Calculated properties

When CsRbAuBi (Ama2, #40) (lattice parameters set to CsKAuBi values) is calculated with GW (G₀W₀@r2SCAN), the calculated band gap is 1.75 eV.

As measured, BeO (P63mc) has a band gap of 10.6 eV (wurtzite). We ran HISS+SOC on wurtzite BeO (P63mc) and found that its calculated band gap is 10.99 eV.